Simulation summary

Formula; Symmetry; System; Theory; Volume [Å³ per atom]; experimental value
Ba2Hg5In; Pmmn; -; r2SCAN; 30; -
AlO(OH); R3m; -; r2SCAN+rVV10; 8; AlO(OH) (Pnma): volume 7.38 Å³/atom (diffraction)
Bi₁₂RhTa₂ReO₂₈; P1, no. 1; -; HSE06; 15; -
Be₄PoSe₃; Pmm2, no. 25; -; r2SCAN+rVV10; 19; -
Ca2Gd3Bi3TeO13; C2/m; -; HSE06; 18; -
Ti2TaV3C4; R-3m; -; r2SCAN; 11; -
Nb₁₁MnSi₂₄; C222, no. 21; -; PBEsol; 14; -
BaCa3La6Sc4Mg6Ge10H6; P4mm; -; r2SCAN; 21; -
Ti2Au; I4/mmm; -; r2SCAN; 17; -
Cs₃Zn₃As₂P; Cmcm, no. 63; -; r2SCAN; 30; -
Sr₂Ag₅Sn₃; Ibam, no. 72; -; r2SCAN; 25; -
Sr₂IrVO₆; I4/m, no. 87; -; r2SCAN+U; 12; -
PaO(BO3); C2/m; -; r2SCAN+rVV10; 14; -
SrFe3(PO4)3; Imma; -; r2SCAN+U; 12; volume 12.06 Å³/atom (diffraction)
K₄Sc₁₄S₂₁; Cm, no. 8; -; r2SCAN; 23; -
GaSiSe; R3̄m, no. 166; -; r2SCAN+rVV10; 23; -
Cu₃Sc₂AlO₆; P6₃22, no. 182; -; r2SCAN; 12; -
Ti₆Cu₈O₃; P3̄, no. 147; -; r2SCAN; 12; -
BaCa₂NTe; P4/mmm, no. 123; -; PBEsol; 26; -
MgCdGe₂N₄; Pc, no. 7; -; HSE06+D3; 12; -
La6SnTe7; P21; -; r2SCAN+rVV10; 32; -
Cd₂I₃Br; Cmc2₁, no. 36; -; HSE06; 50; -
ScNi₂P₂; Pnma, no. 62; -; r2SCAN; 14; -
V₂PtC; P6₃/mmc, no. 194; treated as non-magnetic; r2SCAN; 12; -
TaNb2N3; R32; -; r2SCAN; 11; -
Zr2CSb2; P63/mmc; -; r2SCAN; 23; -
BiInF6; R-3; -; HSE06+D3; 17; -
Mg₂V₅B₁₂; R3̄m, no. 166; -; r2SCAN; 9; -
ZnGeS₂; P3̄m1, no. 164; -; r2SCAN+rVV10; 21; -
Ti₁₆Ge₈O₄₇Se; P1, no. 1; -; HSEsol; 19; -
CaPdF6; R-3; -; r2SCAN; 14; volume 14.18 Å³/atom (diffraction)
Al₃TaN₄; P3m1, no. 156; -; r2SCAN; 11; -